Computed values

| Crystal | Space group | Functional | Remark | Highest Γ-point phonon frequency [cm-1] | measured |
|---|---|---|---|---|---|
| Ca2MgPN | Ima2, No. 46 | r²SCAN | without LO-TO splitting | 498 | - |
| ThTiO4 | P2_1/c, No. 14 | r²SCAN | without LO-TO splitting | 785 | - |
| KLi2In2As3 | P-4m2 | r²SCAN | without LO-TO splitting | 408 | - |
| K2PtS2 | Immm, No. 71 | r2SCAN+rVV10 | without LO-TO splitting | 357 | - |
| dolomite-type MgSn(BO3)2 | - | r2SCAN+rVV10 | without LO-TO splitting | 1250 | - |
| TlMgCl3 | P63/mmc | r2SCAN+rVV10 | without LO-TO splitting | 369 | - |
| alpha-B2O3 | P3121 | r²SCAN | without LO-TO splitting | 1481 | - |
| Na3NbO4 | I-43m, No. 217 | r²SCAN | without LO-TO splitting | 786 | - |
| AgSbS2 | R-3m, No. 166 | r2SCAN+rVV10 | without LO-TO splitting | 255 | - |
| K2GeAs2O6 | R-3m | HSE06 | without LO-TO splitting | 786 | - |
| Sc2ZrO5 | P-1, No. 2 | r²SCAN | without LO-TO splitting | 761 | - |
| BiSeI | C2/m | r2SCAN+rVV10 | without LO-TO splitting | 178 | BiSeI (Pnma): highest zone-centre phonon = 181 cm⁻¹ (film, Raman) |